- Ca3Au2AgTl3 (P-62m): DFT-PBEsol atomic volume 23.8 A^3/atom
- orthorhombic strontium zirconate (SrZrO3) (Pnma, no. 62), (100) plane strained biaxially by +3%: rigid-ion Morse (force field) atomic volume 14.5 A^3/atom [expt.: unstrained SrZrO3 (Pnma): volume 13.79 Å³/atom (diffraction)]
- orthorhombic Zn3HgSe2Te2 (Amm2, no. 38): DFT (r2SCAN) atomic volume 27.2 A^3/atom
- orthorhombic Pb2CdS3 (Immm, no. 71): DFT (LDA) atomic volume 22.9 A^3/atom